First-principles data

| Compound | Space group | Method | Remark | Result | lab value |
|---|---|---|---|---|---|
| hexagonal Hf5Sn3 | P63/mcm, #193 | vdW-DF-cx | - | a 8.351 angstrom; c 5.655 angstrom | a = 8.333, c = 5.694 Å (X-ray powder diffraction) |
| CeNiC2 | Amm2 | BEEF-vdW | - | a 3.868 angstrom; lattice parameter b 4.561 angstrom; c 6.125 angstrom | a = 3.875, b = 4.548, c = 6.16 Å (orthorhombic CeNiC2-type, 300 K, Amm2 setting, powder XRD, on the paper's own axes) |
| monoclinic Ba3Ta2Se9 | P21/c, #14 | revPBE | it relaxed far from the starting structure | a 7.666 angstrom; lattice parameter b 13.024 angstrom; c 18.243 angstrom; lattice angle β 92.16 deg | a = 7.358, b = 12.374, c = 17.593 Å (monoclinic Ba3TM2Se9 type, 273 K, single-crystal XRD, on the paper's own axes) |
| Tl4PbTe3 | I4/mcm | AM05 | - | a 8.806 angstrom; c 13.127 angstrom | a = 8.841, c = 13.056 Å (tetragonal, X-ray diffraction) |
| tetragonal PdSn2 | I41/acd, #142 | r²SCAN | - | a 6.542 angstrom; c 24.580 angstrom | a = 6.492, c = 24.363 Å (tetragonal, powder XRD) |
| thiospinel CuRh2S4 | - | r2SCAN+rVV10 | - | a 9.767 angstrom | a = 9.79 Å (spinel) |
| C15 LaPt2 | - | B3LYP | - | a 7.951 angstrom | a = 7.774 Å (diffraction) |
| rock salt titanium monocarbide | Fm-3m, #225 | HSE06+D3 | - | a 4.255 angstrom | a = 4.324 Å (X-ray diffraction) |